First-principles data

revTPSS gives the hexagonal cadmium sulfide(10-10) surface (14.3 Å thick layer) an electron affinity of 4.36 eV. Experiment gives CdS (P63mc) an electron affinity of 4.5 eV.

DFT (LDA) gives the matlockite PbFCl(100) surface (8.0 Å thick layer) an electron affinity of 3.19 eV.

DFT-PBEsol gives the (001) surface of rock-salt SrO (Fm-3m) (12.8 Å film) an electron affinity of 1.07 eV. When SrO (Fm-3m) is measured, the electron affinity is 1 eV.

r2SCAN+rVV10 gives the monoclinic zirconia(010) surface (P2_1/c) (10.4 Å thick layer) an electron affinity of 1.34 eV. As measured, ZrO2 (phase not stated) has an electron affinity of 2.5 eV.

DFT-PBEsol predicts that a freestanding sheet of Cd2SbPS6 (remark: doubtful) has an electron affinity of 4.67 eV.

hybrid DFT (HSE06) gives the ordered Mg0.5Zn0.5O(11-20) surface (R-3m) (9.1 Å thick layer) an electron affinity of 3.31 eV.

AM05 gives the rocksalt sodium bromide(001) surface (11.9 Å thick layer) an electron affinity of 1.72 eV. When NaBr (Fm-3m) is measured, the electron affinity is 0.4 eV (experimental parameter quoted from the review by Poole et al.).

revPBE gives a thin film exposing the (110) face of ZnSe (zinc selenide) (≈8-Å-thick layer) an electron affinity of 3.54 eV.

DFT-PBEsol gives the GaAl2N3(100) surface (Cmc2_1) (4.7 Å thick layer) an electron affinity of 3.68 eV.

DFT-PBE gives the (100) surface of SnSi2Ge3 (I-4m2) (8.1 Å film, hydrogen-capped) an electron affinity of 3.45 eV.

HSE06@PBE predicts that a sheet of HfZrSe4 (P21/m) (2 layers) (remark: doubtful: the step to a band edge, which was taken from another method's bands, may not hold here) has an electron affinity of 4.75 eV.

DFT (r2SCAN) gives a thin film exposing the (001) face of SiO2 (silica) (≈9-Å-thick layer) an electron affinity of 4.18 eV.